Calculated properties

| Formula | Symmetry | System | Method | Refractive index at 589 nm with excitons | expt. |
|---|---|---|---|---|---|
| rhombohedral Ba3Y4O9 | R3, rhombohedral | +2.4% biaxial strain in the (0001) plane | HSE06+BSE | 2.086 | - |
| β-CuCNS | P63mc, hexagonal | +2.25% shear strain between [0001] and [11-20] | HSE06+BSE | 2.319 | - |
| rhombohedral LiBaCa3B3N6 | R-3m, rhombohedral | - | HSE06+BSE | 2.186 | - |
| Ba2InO3F | P4/nmm | - | HSE06+BSE | 1.994 | - |
| monoclinic Mg5B3O9F | Cm, monoclinic | - | HSE06+BSE | 1.718 | - |
| kyanite (Al2SiO5) | - | -3.6% biaxial strain in the (100) plane | HSE06+BSE | 1.747 | unstrained Al2SiO5 (kyanite, P-1): refractive index 1.723 (at 589 nm, single value for birefringent mineral) |
| triclinic Zn4Si3GeO12 | P-1, triclinic | - | HSE06+BSE | 2.002 | - |
| Ta3NbO10 | Cm | - | G0W0+BSE | 2.425 | - |
| tetragonal BiGaO3 | P4mm, tetragonal | - | HSE06+BSE | 2.514 | - |
| pyrite-type SiN2 | - | - | HSE06+BSE | 2.307 | - |
| orthorhombic LaAuO2 | Pnnm, orthorhombic | +1% biaxial strain in the (010) plane | HSE06+BSE | 2.510 | - |
| orthorhombic ordered Al0.625Ga0.375N | C222, orthorhombic | +0.75% uniaxial strain along [100] | HSE06+BSE | 2.387 | - |
| double perovskite Ba2YSbO6 | Fm-3m, cubic | - | HSE06+BSE | 2.077 | - |
| chalcopyrite-type CuPN2 | - | +1.6% biaxial strain in the (100) plane | G0W0+BSE | 2.422 | - |
| rhombohedral MgLu2SiO6 | R-3, rhombohedral | - | HSE06+BSE | 2.025 | - |
| wolframite-type gallium tantalate | - | +3% biaxial strain in the (001) plane | HSE06+BSE | 2.265 | - |
| Al4CO4 | Cmc21 | +2% biaxial strain in the (001) plane, other dimensions held | G0W0+BSE | 1.864 | unstrained Al4CO4 (orthorhombic): refractive index 2.01 (at 589 nm, greatest principal value) |
| orthorhombic lithium tantalate (LiTaO3) | Pnma, orthorhombic | at 3 GPa | HSE06+BSE | 2.286 | LiTaO3 (R3c) at ambient pressure: refractive index 2.18 (at 633 nm, zero field) |
| MgLa2SnO6 | R-3 | - | G0W0+BSE | 2.072 | - |
| hexagonal delafossite ScCuO2 | - | +2.4% shear strain between [1-100] and [11-20] | HSE06+BSE | 2.502 | - |
| Ba2BiTaO6 | R-3 | - | HSE06+BSE | 2.453 | - |
| Ruddlesden-Popper Ba2ZrO4 | - | +4.5% shear strain between [001] and [100] | HSE06+BSE | 2.169 | - |
| rhombohedral lanthanum aluminate | R-3c, rhombohedral | +1% biaxial strain in the (10-10) plane | HSE06+BSE | 2.143 | unstrained LaAlO3 (R-3c): refractive index 2 (at 1240 nm, spectroscopic ellipsometry) |
| monoclinic BaSr2S3 | C2/m, monoclinic | - | HSE06+BSE | 2.355 | - |